| Crystal | Space group | Case | experiment | Method | Remark | Volume per atom [Å³/atom] |
|---|---|---|---|---|---|---|
| Al3N2P | Imm2 | - | - | PBE | - | 13.3 |
| Te | Pm-3m | started as R-3m | Te (P3121): volume = 33.99 Å³/atom (diffraction) | PBE+D3(BJ) | - | 31.0 |
| Cs2HfCl3I3 | R3m | - | - | PBEsol | - | 38.3 |
| Pt6GaPb | P4/mmm | (100)-plane biaxial strain: +1.5% | - | r2SCAN | - | 16.3 |
| ordered W0.5Mo0.5S1.25Se0.75 | P3m1 | - | - | GFN1-xTB (tight binding) | doubtful: it relaxed to a cell whose proportions differ from the given one's by over 8% | 18.0 |
| AlB2-type ScB2 | P6/mmm | +2% uniaxial strain along [11-20] | unstrained ScB2 (P6/mmm): volume = 10.08 Å³/atom (diffraction) | r2SCAN | - | 10.3 |
| Bi3TiAl2O9 | P4/mmm | pressurized to 12 GPa | - | LDA | - | 10.4 |
| ordered Hf0.5Ti0.5O2 | I-4m2 | [001] axis strained uniaxially by -1% | - | PBEsol | - | 12.5 |
| Au3Ag2Sn | C2/m | (001)-plane biaxial strain: -0.5% | - | PET-MAD-S 1.6 (machine-learned potential) | - | 18.6 |
| Tl2PdCl4 | P4/mmm | - | volume = 31.39 Å³/atom (diffraction) | r2SCAN | - | 30.8 |
| rock-salt rubidium bromide | - | pressurized to 2 GPa | RbBr (Fm-3m) at ambient pressure: volume = 40.65 Å³/atom (diffraction) | revTPSS | - | 37.9 |
| TiRuNi2Si8 | P2/m | pressurized to 4 GPa | - | PBEsol | - | 13.8 |
| IrAuGe2 | Pmn21 | - | - | PET-OMat-S (machine-learned potential) | - | 17.4 |
| ordered Mg0.5Zn0.5S0.75Se0.25 | P3m1 | - | - | LDA | - | 21.3 |
| rhombohedral trinickel diselenide | - | - | volume = 15.21 Å³/atom (diffraction) | LDA | - | 14.4 |
| HfTi2N3 | C2/m | - | - | PBE | - | 10.4 |
| NbTaCSi | R3m | - | - | SevenNet-l3i5 (machine-learned potential) | - | 14.1 |
| anti-CdCl2-type Cs2O | R-3m | +1% biaxial strain in the (0001) plane | unstrained Cs2O (R-3m): volume = 33.10 Å³/atom (diffraction) | WC | - | 36.1 |
| ordered CdMnSe0.5Te1.5 | P3m1 | - | - | WC | - | 24.5 |
| CuAlO2 (copper aluminum oxide) | R3m | - | CuAlO2 (R-3m): volume = 10.04 Å³/atom (diffraction) | SevenNet-0 (machine-learned potential) | - | 11.3 |
| RbPb2PBr2 | P-6m2 | -1% biaxial strain in the (0001) plane | - | r2SCAN | - | 32.2 |
| PdAu4Cu3Sn4 | C2/m | [010] axis strained uniaxially by -1.6% | - | PBE | - | 18.9 |
| GeBi2Se2Te2 | I-4m2 | at 8 GPa | - | PBE | - | 27.7 |
| Ru3Cu3Al2 | R-3m | - | - | PBE | - | 13.5 |